Simulation summary

Measurements on AuTe2Cl (Cmcm) find a volume of 26.16 Å³/atom (diffraction). Calculations on AuTe2Cl in Cmcm with r2SCAN+D4 yield a volume of 27.3 Å³ per atom. Calculations on CsCl-type LaIn in No. 221 with DFT (r2SCAN) yield a volume of 31.0 Å³ per atom.